DFT results

Crystal  Space group  System  expt.  Functional  Result
Mo$_{2}$Ti$_{3}$GeC$_{4}$  P6$_{3}$/mmc, #194  -  -  r²SCAN  volume 11.3 Å³/atom
MgNi$_{2}$B$_{2}$O$_{6}$  Pnnm, #58  neutral O vacancy (VO), O-rich  -  r2SCAN+U  formation energy 7.04 eV
CaLaMgSbO6  Pc  -  -  r²SCAN  magnetic moment 0.00 μB/atom
Cd4Te2SeS  I-42m  -  -  r2SCAN+rVV10  calculated band gap 0.93 eV
Be2Ga5P5Se2  R3m  -  -  HSE  magnetic moment 0.00 μB/atom
TiHfCN  R-3m, #166  -  -  GGA-PBEsol  calculated band gap 0.00 eV
AgPS$_{3}$  P4$_{2}$/mnm, #136  -  AgPS3 (C2/m): volume = 21.13 Å³/atom (diffraction)  r2SCAN+rVV10  volume 23.3 Å³/atom
norbergite-type Al$_{3}$BO$_{6}$  -  -  -  HSE  calculated band gap 7.59 eV
Bi$_{10}$Ge$_{4}$O$_{23}$  P1, #1  -  -  r²SCAN  density 8.05 g/cm³; energy above competing phases 32 meV/atom; cohesive energy 4.28 eV/atom
Ba2Ca6Rh  Fm-3m  -  -  r2SCAN+rVV10  volume 42.3 Å³/atom
SrGa$_{2}$Se$_{4}$O$_{12}$  P-1, #2  -  -  DD-RSH-CAM with spin-orbit coupling  calculated excess of the least direct gap over the band gap by DD-RSH-CAM 0.04 eV
CuAg$_{2}$PO$_{4}$  P1, #1  -  -  DD-r2SCANH with spin-orbit coupling  excess of the least direct gap over the band gap by DD-r2SCANH 0.61 eV